Calculated properties

Q: What does LAK give for PbAg2SnS4 (I222)?
A: The calculated lowest direct band-gap energy E_dir is 1.240 eV.

Task: estimate the HSE06+D3 result for monoclinic N (C2/m, monoclinic) (at 2 GPa).
Answer: calculated lowest direct band-gap energy E_dir 9.425 eV
As measured, N2 (Pa-3) has an optical gap of 8.5 eV (film, 6 K, VUV absorption).

Q: What does r²SCAN+D3(BJ) give for Xe (P63/mmc)?
A: The calculated lowest direct band-gap energy E_dir is 6.942 eV.
In the lab, Xe (Fm-3m) shows an optical gap of 8.37 eV (n=1 exciton in vacuum-ultraviolet absorption).

Task: estimate the GAM result for Cd2Be4Se3Te3 (P3m1) (+2.4% biaxial strain in the (0001) plane).
Answer: calculated lowest direct band-gap energy E_dir 0.644 eV

Task: estimate the HSE06 result for tetragonal Cs2PbF2I4 (I4/mmm, tetragonal).
Answer: calculated lowest direct band-gap energy E_dir 1.303 eV

Task: estimate the HSE06+D3 result for C2H10N2O5 (P21212) (+0.8% biaxial strain in the (100) plane).
Answer: calculated lowest direct band-gap energy E_dir 5.136 eV, energy difference ΔE with respect to the unstrained lattice 0.050 meV per atom and average in-plane stress (σ_xx + σ_yy)/2 (tensile > 0) 0.509 GPa

Q: What does DD-RSH-CAM give for hexagonal Kr (P6_3/mmc, hexagonal) (at 0.5 GPa)?
A: The calculated lowest direct band-gap energy E_dir is 12.24 eV.
In experiments on Kr (solid, Fm-3m) at ambient pressure, the band gap is 11.6 eV (single crystal).

Task: estimate the HISS result for trigonal Ga2Al2As3Sb (P3m1, trigonal).
Answer: calculated lowest direct band-gap energy E_dir 0.977 eV, reciprocal of the direction-averaged inverse hole effective mass 0.208 m_e, Voigt–Reuss–Hill shear modulus 45.64 GPa, VRH-averaged elastic modulus E 113.5 GPa, C11 140.4 GPa and C12 46.62 GPa

Q: What does TASK give for trigonal Mg3Cd2HgSe6 (P3m1, trigonal) (at 4 GPa)?
A: The calculated lowest direct band-gap energy E_dir is 2.063 eV.

Q: What does mBJ give for orthorhombic Ti2SiGeO8 (Pmma, orthorhombic)?
A: The calculated lowest direct band-gap energy E_dir is 2.452 eV.

Task: estimate the DD-RSH-CAM result for cubic AgBGe4N4 (P-43m, cubic).
Answer: calculated lowest direct band-gap energy E_dir 2.975 eV

Task: estimate the HSEsol result for monoclinic Cs2TiF2Br4 (C2/m, monoclinic).
Answer: calculated lowest direct band-gap energy E_dir 2.749 eV and median ħω of optical transitions 9.332 eV

Task: estimate the evGW@r²SCAN result for rhombohedral La4Ti3O12 (R-3, rhombohedral) (-0.8% equibiaxial strain in (0001)).
Answer: calculated lowest direct band-gap energy E_dir 5.728 eV
Experimentally, unstrained La4Ti3O12 (R-3) has a band gap of 3.9 eV (powder, diffuse reflectance).

Q: What does r²SCAN give for monoclinic YBi3Mo4N12 (C2, monoclinic)?
A: The calculated lowest direct band-gap energy E_dir is 1.371 eV.

Q: What does rSCAN give for rhombohedral In2O6BrCl (R3m, rhombohedral)?
A: The calculated lowest direct band-gap energy E_dir is 3.658 eV.

Task: estimate the LDA result for SrTiO3 (R3m) (remark: doubtful).
Answer: calculated lowest direct band-gap energy E_dir 2.186 eV
Experimentally, SrTiO3 (cubic perovskite) has a smallest direct gap of 3.75 eV (Γ-Γ).